## WGeSi [I4mm]
r²SCAN results
remark: doubtful: it includes the strain energy of another functional's geometry
energy of formation: -0.1 eV per atom

## kesterite-type Cu2ZnSnS4
PBEsol results
energy of formation: -0.5 eV per atom
measured: formation enthalpy -467.6 kJ/mol

## VAsBr, 2D slab
LDA (VWN) results
net moment: 0.2 μB per atom

## ordered HfW0.5Mo0.5Si2 [Pmm2]
PBEsol results
density of states within about 0.4 eV of the Fermi level: 0.462 states/eV per atom